Computed values

crystal, space group, case, experiment, method, cell volume per atom [Å³ per atom]
tetragonal WO3, "P4/ncc, tetragonal", uniaxially strained by -1.5% along [110], unstrained WO3 (P4/ncc): volume = 13.74 Å³/atom (diffraction), PBEsol, 13.3
hexagonal MgZnNF, "P-6m2, hexagonal", -, -, PBE+D3, 12.2
orthorhombic tantalum tungsten silicide (Ta2WSi3), "Cmcm, orthorhombic", -, -, PBEsol, 15.9
Sn3Ge3Se3TeS2, Amm2, at 1.5 GPa, -, PBEsol, 23.4
trigonal strontium magnesium tin hydride (SrMg2SnH8), "P-3m1, trigonal", -, -, PBE, 16.6
hexagonal manganese iron arsenide (MnFeAs), "P-62m, hexagonal", -3% biaxial strain parallel to (10-10), unstrained MnFeAs (P-62m): volume = 13.38 Å³/atom (diffraction), PBE, 12.7
orthorhombic europium silver germanide (Eu2AgGe3), "Fddd, orthorhombic", -, -, PBE+U, 25.2
tetragonal ordered W0.875Mo0.125, "P-4m2, tetragonal", -, -, PBEsol, 15.9
cubic intermetallic MgHfAgTl, "F-43m, cubic", -, -, PBEsol, 20.1
SiGe, Cm, +0.8% uniaxial strain along [010], -, Tersoff (force field), 21.4
rhombohedral ordered GaTe0.5Se0.5, "R3m, rhombohedral", -, -, SevenNet-0+D3(BJ) (machine-learned potential), 26.9
rhombohedral ordered CdSn0.5Ge0.5O3, "R3, rhombohedral", at 4 GPa, -, PET-OMAD-S (machine-learned potential), 11.1
WCoPtNi, Pmmm, -, -, PET-OMat-S (machine-learned potential), 13.1
tetragonal BiHF2, "P4/mmm, tetragonal", -, -, SevenNet-l3i5 (machine-learned potential), 21.6
tetragonal Cd6S3Se2Te, "P4/mmm, tetragonal", -, -, PBE, 23.2
tetragonal thorium osmium silicide (ThOs2Si2), "I4/mmm, tetragonal", -, -, r2SCAN, 17.4